{"formula": "BaLaCl5", "sg": "#15", "xc": "DFT-HSE06", "remark": "without LO-TO splitting", "highest-frequency Γ mode without LO–TO splitting [cm-1]": 249}
{"formula": "ScAgSn", "sg": "#187", "xc": "DFT-HSE06", "V/N [A^3/atom]": 21, "measured": "ScAgSn (P-62m): volume 20.94 Å³/atom (293 K, diffraction)"}
{"formula": "HfRuRhIn", "sg": "#216", "xc": "SevenNet-0 (machine-learned potential)", "longitudinal wave speed cL in a polycrystal [km/s]": 4.431, "isotropic aggregate VS [km/s]": 1.748, "elastic-constant Debye temperature TD [K]": 229.9}
{"formula": "In4GaAsP4", "sg": "R3m", "xc": "DFT-r2SCAN", "lowest ω_opt(Γ) (< 0 if imaginary) [cm-1]": 37.69, "average κL at room temperature [W/mK]": 21.98, "κL (⊥ c, 300 K) [W/mK]": 24.58, "directionally averaged lattice thermal conductivity at room temperature without isotope scattering [W/mK]": 22.11}